Calculated properties

In experiments on LaIr2Si2 (I4/mmm), the volume is 17.18 Å³/atom (diffraction). With PET-MAD-S 1.6 (machine-learned potential), we obtain for CaBe2Ge2-type LaIr2Si2 a mean atomic volume of 17.6 Å3/atom.